Sc3Se4 (Cmmm, orthorhombic) by r2SCAN+rVV10 -> B0 69 GPa
Tl2AsF5(010) surface (Cm, monoclinic) by r2SCAN+rVV10 (remark: a learned potential puts a cut that couldn't be used 0.13 J/m² lower) -> semi-local DFT electron affinity (EA) 3.12 eV, semi-local DFT ionization potential (IP) 7.06 eV
hexagonal Sb2Te(01-12) surface by rev-vdW-DF2 -> surface energy σ 0.45 J m-2
spinel CdAl2O4 by r2SCAN+rVV10 -> ΔEf -2.75 eV atom⁻¹ [measured: formation enthalpy -1917 kJ/mol (298 K, Kubaschewski's thermochemical tables)]